SOGGA11-X gives delafossite silver aluminium oxide (R$\bar{3}$m, #166) (-2.25% axial strain along [1$\bar{1}$00] at fixed cross-section) a computed smallest direct gap of 6.239 eV.

DFT-PBEsol predicts that Ga$_2$AlN$_3$ (P3m1, #156) (uniaxially strained by +1.5% along [0001]) has a computed smallest direct gap of 2.181 eV. In the lab, Ga2AlN3 (alloy, P63mc) shows a band gap of 4.09 eV (film, photoluminescence peak).

WC gives RbLi2P (R-3m) a computed smallest direct gap of 0.523 eV.

vdW-DF3-opt2 gives indium(II) sulfide (Fmm2, #42) a computed smallest direct gap of 0.620 eV. As measured, InS (orthorhombic, Pnnm) has a smallest direct gap of 2.58 eV (single crystal, 10 K, optical absorption).

RS-DDH predicts that tetragonal calcium wolframate (-0.75% (001) biaxial strain) has a computed smallest direct gap of 6.671 eV.

DFT-PBEsol predicts that Cu$_2$CdSiSSe$_3$ (Cm, #8) (uniaxially strained by -0.8% along [100]) has a computed smallest direct gap of 0.519 eV.

r2SCAN0 predicts that wurtzite ZnTe (P63mc) (+1.2% biaxial strain in the (0001) plane) has a computed smallest direct gap of 3.203 eV. In the lab, ZnTe (P63mc) shows a band gap of 2.3 eV (nanostructure, micro-photoluminescence of single nanowires at room temperature).

AM05 gives ScAlN$_2$ (P$\bar{4}$m2, #115) (-1% (110) biaxial strain) a computed smallest direct gap of 2.853 eV.

MN12-SX gives naquite (iron monosilicide) a computed smallest direct gap of 1.959 eV. In experiments on it, the smallest direct gap is 0.07 eV (cubic FeSi (B20), single crystal, 7 K, spectroscopic ellipsometry).

DFT-HSE06 gives Cd$_3$ZnTe$_4$ (R3m, #160) a computed smallest direct gap of 1.544 eV.

DFT-HSE06 predicts that Ba3CdN2O (P4/mmm) has a computed smallest direct gap of 1.200 eV, a shear modulus (Hill average) of 30.25 GPa, a Young's modulus (Hill average) of 77.69 GPa, an elastic constant C11 of 92.13 GPa, an elastic constant C12 of 29.48 GPa and an elastic constant C13 of 41.78 GPa.

SG4 gives YSO (Cmce, #64) a computed smallest direct gap of 1.982 eV.

DFT-HSE06 predicts that RbGaSbH (P3m1) has a computed smallest direct gap of 1.366 eV.

TPSSh predicts that Cs$_2$LaBiSe$_4$ (P2/m, #10) has a computed smallest direct gap of 2.562 eV.

DFT-HSE06 gives Ag2ZnGeTe4 (I-4) a computed smallest direct gap of 0.911 eV and a hole mass (harmonic mean over directions) of 0.186 m_e.

GW (G₀W₀@r2SCAN) gives ScGa$_2$AlN$_4$ (Amm2, #38) a computed smallest direct gap of 4.061 eV.